DFT results

1. ZnTe (No. 180): PBE+D3(BJ) (remark: without LO-TO splitting) highest zone-center phonon frequency 206 cm-1; vs measured: ZnTe (zinc blende, F-43m): highest zone-centre phonon 177 cm⁻¹ (single crystal, 300 K, off-resonance Raman)
2. SrSnTi2Se6 (P4/mmm), at 1.5 GPa: DFT (PBE) change in volume -2.229 %